Calculated properties

When La3Ga5SnO14 (P321) is measured, the band gap is 4.6 eV (langasite family).
Task: estimate the HSE06 result for La$_{3}$Ga$_{5}$SnO$_{14}$ (space group #150).
Answer: calculated energy band gap 5.20 eV

Task: estimate the PBEsol result for Mg$_{2}$Pd$_{3}$Sn (space group #164) (remark: without LO-TO splitting).
Answer: highest phonon wavenumber at q = 0 (without LO–TO splitting) 269 1/cm

Task: estimate the r²SCAN result for ordered InP$_{0.25}$As$_{0.75}$ (space group #31).
Answer: formation energy -0.38 eV/atom

Q: What does WC give for a (0 1 0)-oriented surface of Sc$_{5}$Bi (space group #65) (film thickness 7.0 Å)?
A: The electronic density of states near the Fermi level (within about 0.2 eV) is 2.664 states/eV per atom.

Q: What does PBEsol give for a neutral Ti vacancy in CrTiHfN3 (space group P3m1) (24-atom cell, from the pure elements) (remark: not the ground state)?
A: The defect formation energy is 3.43 eV.

Task: estimate the r²SCAN result for a (0 0 1)-oriented surface of Ca$_{2}$NF (space group #227) (film thickness 7.4 Å).
Answer: surface energy 0.70 J m⁻²

Task: estimate the HSE06 result for PtAg$_{2}$Cu$_{3}$ (space group #47).
Answer: electronic density of states near the Fermi level (within about 0.2 eV) 0.249 states/eV per atom

Task: estimate the EV93 result for mcbirneyite (Cu$_{3}$V$_{2}$O$_{8}$).
Answer: largest atomic spin magnetic moment 0.622 μB

Q: What does BEEF-vdW give for Ge incorporated on the As sublattice (8-fold site) in ordered SrAg$_{2}$Sb$_{0.5}$As$_{1.5}$ (space group #21) (1 in every 9 substituted)?
A: The electronic density of states near the Fermi level (within about 0.4 eV) is 0.274 states/eV per atom.

Task: estimate the HSE06 result for KLaTi$_{2}$O$_{6}$ (space group #123).
Answer: calculated largest energy gap near the Fermi level 3.283 eV and calculated HOMO-LUMO gap 3.283 eV

Task: estimate the PBEsol result for PtCuAl$_{4}$ (space group #12).
Answer: electronic density of states near the Fermi level (within about 0.4 eV) 0.342 states/eV per atom

Q: What does r2SCAN+SOC give for Ti4AgC3 (space group P63/mmc)?
A: The electronic density of states near the Fermi level (within about 0.4 eV) is 0.431 states/eV per atom.

Q: What does r2SCAN-L give for Ru$_{4}$Ni$_{3}$PtAl$_{8}$ (space group #139) (remark: doubtful: it includes the strain energy of another functional's geometry)?
A: The formation energy is -0.79 eV/atom.

Task: estimate the r²SCAN result for Zn incorporated on the Ga sublattice in La$_{5}$Ru$_{3}$Ga$_{2}$ (space group #199) (1 in every 8 substituted).
Answer: energy of substitution 0.61 eV

Task: estimate the r²SCAN result for a (10$\bar{1}$0)-oriented surface of Mn$_{5}$Ir (space group #189) (film thickness 15.1 Å).
Answer: E$_{vac}$ − E$_{F}$ 4.39 eV

Q: What does HSE06 give for a neutral Ca vacancy in CaInN (space group P4/nmm) (24-atom cell, from the pure elements) (remark: doubtful: it includes the strain energy of another functional's geometry)?
A: The defect formation energy is 5.40 eV.

Task: estimate the r2SCAN+D3(BJ) result for a neutral vanadium vacancy (8-fold site) in V$_{3}$O$_{7}$ (space group #59) (40-site supercell) (remark: doubtful: the result may have an error that comes from the set-up or the analysis).
Answer: average nearest-neighbor outward relaxation at the defect site 1.079 angstrom

Task: estimate the PBEsol result for Ta$_{3}$PdPt$_{2}$ (space group #123).
Answer: electronic density of states near the Fermi level (within about 0.4 eV) 0.614 states/eV per atom, G$_{VRH}$ 116.7 GPa, E$_{VRH}$ 304.0 GPa, single-crystal elastic constant C11 475.6 GPa, single-crystal elastic constant C12 105.8 GPa and single-crystal elastic constant C13 181.1 GPa

Q: What does PBEsol give for a (0 0 1)-oriented surface of Zr$_{2}$Ni$_{7}$ (space group #12) (film thickness 17.9 Å)?
A: The surface energy is 2.46 J m⁻².

Q: What does HSE06+D3(BJ) give for Al substituting for Sn in HfSnPt2S8 (space group Cm) (1 in 4)?
A: The calculated largest energy gap near the Fermi level is 1.343 eV and the calculated HOMO-LUMO gap is 0.000 eV.

Task: estimate the r²SCAN result for Au substituting for Ru in RuIrCo (space group I4mm) (1 in 9).
Answer: energy of substitution 0.80 eV

Q: What does r²SCAN give for a Te_{S} (q = 0) center (site 3 of 3) in Mo3ReS6Te2 (space group Pmm2) (supercell size: 24 atoms, reference: pure elements) (remark: doubtful: it includes the strain energy of another functional's geometry)?
A: The defect formation energy is 1.21 eV.

Experiment gives undoped PbSnO3 (Fd-3m) a band gap of 2.8 eV (powder, UV-vis diffuse reflectance).
Task: estimate the HSE06 result for Al incorporated on the Sn sublattice in PbSnO$_{3}$ (space group #148) (1 in every 8 substituted).
Answer: calculated largest energy gap near the Fermi level 4.060 eV and calculated HOMO-LUMO gap 0.000 eV

Q: What does r²SCAN give for LaAu$_{2}$In$_{2}$ (space group #139)?
A: The atomic volume is 24.0 Å^3/atom.

Task: estimate the LDA result for a (1 1 0)-oriented surface of BaRu$_{2}$O$_{8}$ (space group #12) (film thickness 4.7 Å).
Answer: net magnetic moment μ 0.18 μ_B/atom

Task: estimate the PBEsol result for a neutral Co vacancy (site 2 of 2) in CsCo$_{3}$O$_{6}$ (space group #12) (30-site supercell).
Answer: electronic density of states near the Fermi level (within about 0.4 eV) 0.652 states/eV per atom, spin polarisation in the vicinity of the Fermi level -46.38 %, M$_{tot}$ per cell 8.793 μB and largest atomic spin magnetic moment 0.759 μB

Q: What does r2SCAN+D3(BJ)-ATM give for a (0 1 0)-oriented surface of LaSeO$_{3}$F (space group #2) (film thickness 13.4 Å)?
A: The ionization potential is 5.61 eV.

Task: estimate the HLE17 result for Co$_{2}$Si$_{3}$ (space group #164).
Answer: electronic density of states near the Fermi level (within about 0.2 eV) 0.325 states/eV per atom

Q: What does MGGAC give for Al incorporated on the Pt sublattice in LaPt$_{2}$PdSi$_{2}$ (space group #12) (1 in every 8 substituted)?
A: The electronic density of states near the Fermi level (within about 0.4 eV) is 0.448 states/eV per atom.

Q: What does rVV10 give for a sheet of Bi2SSe2 (space group R3m) (1 layer) (remark: doubtful)?
A: The ionization potential is 6.52 eV.

Task: estimate the PBEsol result for a (11$\bar{2}$0)-oriented surface of NiCu$_{3}$Al$_{6}$ (space group #156) (film thickness 4.1 Å).
Answer: E$_{vac}$ − E$_{F}$ 4.62 eV

Q: What does HSE06 give for a neutral Cr vacancy (site 3 of 3) in Ti$_{3}$Cr$_{3}$CN$_{5}$ (space group #156) (48-atom cell, chemical potentials of the pure elements) (remark: not the ground state; doubtful: it includes the strain energy of another functional's geometry)?
A: The defect formation energy is 3.64 eV.